First-principles data

Within PBE, periclase (MgO) (-1.6% (001) biaxial strain) is found to have a lowest optical phonon at the zone centre (negative if imaginary) of 330.4 cm⁻¹, a mean electronic relative permittivity of 3.136, a long-wavelength refractive index (mean over directions) of 1.771 and a birefringence (extraordinary less ordinary index) of 0.019. Experiment gives unstrained MgO (Fm-3m) a refractive index of 1.736 (visible spectrum). Experiment gives unstrained MgO (rocksalt, Fm-3m) an electronic permittivity of 2.95 (single crystal, 295 K, infrared reflectance).
MoSSe (P-6m2) (+1.5% biaxial (0001) strain at constant perpendicular cell length) was studied in LDA, where its lowest optical phonon at the zone centre (negative if imaginary) equals 29.72 cm⁻¹.